First-principles data

Cs2GeSbAs [Pbam] was studied in HSE06 hybrid DFT, where its calculated lowest direct bandgap equals 1.43 eV. Within DD-RSH-CAM, Li3PS4 [R3m] is found to have a calculated E_g of 3.8 eV. Within r²SCAN+rVV10, Ga₃TaSi₂N₄ [P-6m2, No. 187] is found to have a magnetic moment per atom of 0.0 μB/atom. Within DD-r²SCANH with spin-orbit coupling, BaO [P6₃/mmc, No. 194] is found to have a calculated E_g of 4.6 eV. Experiment gives BaO (Fm-3m) a band gap of 4.2 eV (single crystal). NaZnP [P4/nmm, No. 129] was studied in DFT (PBEsol), where its enthalpy of formation equals -0.4 eV/atom. Within HSE06+D3, Cd₅Zr₂S₄Cl₁₀ [P-3m1, No. 164] is found to have an enthalpy of formation of -1.4 eV/atom. Within r²SCAN+rVV10, CsBOS [Cmc2₁, No. 36] is found to have a mean atomic volume of 25 Å³ per atom. Within r²SCAN+rVV10, NaMgAs [P6₃mc, No. 186] is found to have a mean atomic volume of 21 Å³ per atom. In the lab, NaMgAs (P4/nmm) shows a volume of 23.26 Å³/atom (diffraction).